Simulation summary

Bi2O2Se [I4/mmm, no. 139]; r²SCAN; heat of formation -1.05 eV/atom [expt.: formation enthalpy -438 kJ/mol (give or take 0.035, at 298 K, from decomposition pressures)]
YMgAl4 intermetallic [F-43m, no. 216]; PBEsol; heat of formation -0.25 eV/atom
YPd4Ag intermetallic [F-43m, no. 216]; HSE06; heat of formation -0.66 eV/atom
titanium tungsten carbide TiWC2 [R3m, no. 160]; PBEsol; heat of formation -0.59 eV/atom
LuCuSSe [P3m1, no. 156]; MS1; heat of formation -1.28 eV/atom
BaRhAl2 intermetallic [R-3m, no. 166]; HSE06 (remark: doubtful: it includes the strain energy of another functional's geometry); heat of formation -0.66 eV/atom
Ta2V2WMo [P4mm]; HSE06; heat of formation -0.09 eV/atom
PtRh3 [P4/mmm]; PBEsol; heat of formation -0.02 eV/atom
yttrium scandium indium telluride YSc2In3Te6 [C2/m, no. 12]; HSE06; heat of formation -1.06 eV/atom
Si2CGe [P-4m2, no. 115]; HSE06 (remark: doubtful: it includes the strain energy of another functional's geometry); heat of formation 0.27 eV/atom
lanthanum iridium phosphide LaIrP [P6_3/mmc, no. 194]; r²SCAN; heat of formation -1.30 eV/atom
vanadium iridium silicide VIrSi [F-43m, no. 216]; r²SCAN; heat of formation -0.75 eV/atom
Ti2CuAl5 [P4/mmm]; r²SCAN; heat of formation -0.28 eV/atom
Zr6CN5 [P-3m1, no. 164]; HSE06; heat of formation -1.73 eV/atom
SnGeBi2Te5 [R3m, no. 160]; r²SCAN (remark: doubtful: it includes the strain energy of another functional's geometry); heat of formation -0.19 eV/atom
SnCu intermetallic [R-3m, no. 166]; r²SCAN; heat of formation 0.21 eV/atom
LiSr2CuO4 [P4/mmm]; MS-PBEl; heat of formation -1.92 eV/atom
PbMg2CdZn2Se6 [Cm]; PBEsol; heat of formation -0.74 eV/atom
V4CP2N [P-3m1, no. 164]; PBEsol; heat of formation -0.92 eV/atom
Hg3Sb2Br2 [P-1, no. 2]; rVV10; heat of formation -0.27 eV/atom
LaScGeO5 [C2/c]; r²SCAN; heat of formation -3.13 eV/atom
hafnium chromium nitride Hf2CrN [P6_3/mmc, no. 194]; OFR2 (remark: not the ground state); heat of formation -0.80 eV/atom
Mg3S2Se [Immm, no. 71]; r²SCAN; heat of formation -1.61 eV/atom
indium gallium aluminum antimonide In2GaAl2Sb5 [R3m, no. 160]; PBEsol; heat of formation -0.08 eV/atom